1. tetragonal I4 Si1 (space group I-42m): r2SCAN meta-GGA shear modulus 2 GPa, Young's modulus 6 GPa
2. monoclinic Cu1 Fe1 Hg1 S3 (space group C2): r2SCAN meta-GGA formation energy -0.38 eV per atom
3. LiCoPO4 (space group Pnma), element: Li: HSE06 hybrid DFT mean binding energy of the Li 4.41 eV, mean voltage for removing all the Li 4.41 V, swelling with the Li, against the emptied crystal 4.6 %, energy above rivals with all the Li removed 69 meV per atom, calculated band gap with all the Li removed 3.01 eV, specific energy as a cathode for Li 735 Wh/kg
4. rhombohedral Li5 Mn7 O16 (space group R3): r2SCAN+U net magnetic moment 0.61 μB per atom
5. Zn4CO (space group P21): r2SCAN meta-GGA density 5.85 g/cm³, energy above competing phases 111 meV/atom, cohesive energy 3.16 eV/atom, states at Fermi level 0.19 per eV per atom
6. monoclinic C1 Ga7 (space group C2/m): r2SCAN meta-GGA formation energy 0.04 eV per atom
7. monoclinic La2 Ni1 O5 (space group P21/c): r2SCAN+U formation energy -2.70 eV per atom
8. tetragonal Pt3 Si1(101) slab (space group I4/mcm): r2SCAN meta-GGA work function 5.42 eV
9. LaYNiS5 (space group Cc): r2SCAN+rVV10 density 4.31 g/cm³, energy above competing phases 123 meV/atom, cohesive energy 5.22 eV/atom
10. orthorhombic La4 N7 Ni1 Zr2 (space group Immm): r2SCAN meta-GGA formation energy -1.45 eV per atom
11. tetragonal Al3 Mo2 Sr3 (space group P4/nmm): r2SCAN meta-GGA volume 32.3 Å³ per atom
12. orthorhombic Mn1 Rh3 Sb4 (space group Pbam): r2SCAN+rVV10 density 9.02 g/cm³, energy above competing phases 58 meV/atom, cohesive energy 4.47 eV/atom, states at Fermi level 0.40 per eV per atom
13. tetragonal Al1 O4 P1 (space group I4/m), compare: structure: LDA against the same structure relaxed again energy in LDA above the lower structure in its try's report 267 meV per atom
14. monoclinic Ag4 Ca3 Si3 (space group P21/c): r2SCAN meta-GGA volume 21.6 Å³ per atom
15. hexagonal Mn3 Ru1 Sc2 (space group P63/mmc): r2SCAN meta-GGA bulk modulus 95 GPa
16. orthorhombic Ga3 La1 O6 (space group Pbca): r2SCAN meta-GGA net magnetic moment 0.00 μB per atom
17. triclinic Ge1 O6 Sc2 Zn1 (space group P-1): r2SCAN+U calculated band gap 4.03 eV
18. orthorhombic Nb2 S4 V1 (space group Pmma), transition: Néel: HSE06 fit to orders, Monte Carlo (remark: from a model that lacks a coupling along its rows) Néel temperature by the fit to orders in HSE06 205 K
19. antifluorite Li2Se (space group Fm-3m): r2SCAN meta-GGA volume 17.9 Å³ per atom [lab value: volume 18.05 Å³/atom (diffraction)]
20. orthorhombic Ru3 Sn1 (space group Pmmn): r2SCAN meta-GGA formation energy 0.14 eV per atom
21. monoclinic Be2 O7 Y2 Zr1 (space group C2/c): HSE06 hybrid DFT calculated least direct gap 5.09 eV, calculated band gap with spin-orbit coupling 4.78 eV
22. tetragonal Ga2 Mn1 O6 Sr1 (space group I41/a): r2SCAN+U volume 13.7 Å³ per atom
23. monoclinic F1 Ge2 S4 (space group P21/c): r2SCAN meta-GGA volume 25.1 Å³ per atom
24. Hf2N2S (space group P-3m1): evGW0 from r2SCAN least direct gap by evGW0 3.11 eV
25. tetragonal Ag4 Ti1 (space group I4/m), double counting: fixed, bands: pbesol, kelvin: 600: PBEsol+DMFT at 600 K with a fixed double counting magnetic ions' share of the states at the poorer edge of the gap by DMFT, taken as 0 if there is no gap or a wide band sets it 0.00 %
26. MgBe8C3N2 (space group P-3m1): r2SCAN meta-GGA density 2.70 g/cm³, energy above competing phases 11 meV/atom, cohesive energy 5.22 eV/atom
27. Cu2TiO5 (space group C2/m): r2SCAN meta-GGA largest atomic moment 0.82 μB, magnetisation 0.00 T, lead of parallel spins over the best other order -114 meV per magnetic atom
28. hexagonal As1 Cr1 Ti1(20-21) slab (space group P-62m): r2SCAN meta-GGA surface energy 1.45 J/m²
29. hexagonal Hf2 N4 V1 (space group P63/mmc): r2SCAN meta-GGA density 9.50 g/cm³, energy above competing phases 68 meV/atom, states at Fermi level 0.51 per eV per atom
30. rhombohedral Fe1 Ir2 Na3 O9 Sc2 (space group R3m): r2SCAN meta-GGA largest atomic moment 3.59 μB, magnetisation 0.00 T, lead of parallel spins over the best other order -334 meV per magnetic atom
31. hexagonal Cu3 O6 Y1 (space group P6/mmm): r2SCAN meta-GGA volume 13.8 Å³ per atom
32. MgFe2(CO3)4 (space group P-1): r2SCAN+U volume 9.9 Å³ per atom